First-principles data

compound, symmetry, case, method, remark, result, experiment
intermetallic CoAg2Cu, P-6m2, (0001)-plane biaxial strain: +0.5%, GGA-PBE, -, net spin moment 0.4 μB per atom, -
CdMnTe2, Cm, +0.75% biaxial strain in the (001) plane, PBEsol0, -, net spin moment 0.0 μB per atom, -
Sr2Ca2As2O, Cmm2, +1% biaxial strain in the (100) plane, GGA-PBEsol, -, volume per atom 25 Å³/atom, -
ordered Ge0.5Si2Sn0.5C2, Imm2, -, GFN1-xTB (tight binding), without LO-TO splitting, maximum zone-center phonon frequency (no LO-TO splitting) 766 cm⁻¹, -
ordered Sn0.5Ge0.5Te, R-3m, -, GGA-PBEsol, doubtful: it includes the strain energy of another functional's geometry, formation energy per atom -0.2 eV atom⁻¹, -
intermetallic VAuZn2, P4/mmm, -, GGA-PBEsol, -, volume per atom 14 Å³/atom, -
GeSi5, P3m1, +2% biaxial strain in the (0001) plane, GGA-PBE, -, cell parameter a 3.964 Å; cell parameter along the c axis 19.17 Å; ρ_calc 2.713 g cm⁻³; mean nearest-neighbor separation 2.403 Å; minimum distance from Ge to its nearest neighbors 2.431 Å; longest center-to-vertex distance in the Ge coordination polyhedron 2.450 Å, -
Ag2Se (silver selenide), I4/mmm, -, SevenNet-0 (machine-learned potential), doubtful, VRH shear modulus G 3.42 GPa; Young's modulus (Voigt–Reuss–Hill average) 10.06 GPa; energy difference ΔE with respect to the Cmcm phase 21.50 meV atom⁻¹; polycrystalline Poisson's ratio ν (Hill average) 0.469; aggregate compressional wave velocity VP 2.828 km/s; transverse elastic wave velocity in the polycrystal 0.687 km/s, -
pyrite-type RuS2, Pa-3, (001)-plane biaxial strain: +0.75%, PET-OMat-S (machine-learned potential), -, elastic strain energy 2.235 meV atom⁻¹; mean biaxial stress (tension positive) 3.148 GPa, -
Li8PtO6, R-3, -, r²SCAN, -, volume per atom 8 Å³/atom, -
MgZn6O7 (magnesium zinc oxide), C2/m, -, GGA-PBEsol, -, volume per atom 10 Å³/atom, -
Ag2PbGeTe4, Ama2, (001)-plane biaxial strain: -2.4%, r²SCAN, -, directionally averaged hole effective mass (harmonic mean) 0.226 m_e; elastic strain energy 5.809 meV atom⁻¹; mean biaxial stress (tension positive) -1.181 GPa, -
ordered In0.6Al0.4P0.4Sb0.6, Imm2, -, GGA-PBE, -, ρ_calc 4.620 g cm⁻³; mean nearest-neighbor separation 2.633 Å; cell parameter a 4.358 Å; b 4.389 Å; cell parameter along the c axis 31.04 Å; average P-site bond length (4 nearest neighbors) 2.591 Å, -
Zn3InGaO6, R3m, -, LDA, -, conduction-band effective mass 0.20 m_e, Zn3InGaO6 (R-3m): electron mass = 0.2 m_e (Seebeck coefficient against carrier density)
ordered TlMg0.5Zn0.5H3, Fm-3m, (110)-plane biaxial strain: +0.8%, GGA-PBE, -, volume per atom 13 Å³/atom, -
PbSO4, Pmn2_1, -, GGA-PBEsol, doubtful, directionally averaged hole effective mass (harmonic mean) 0.787 m_e, -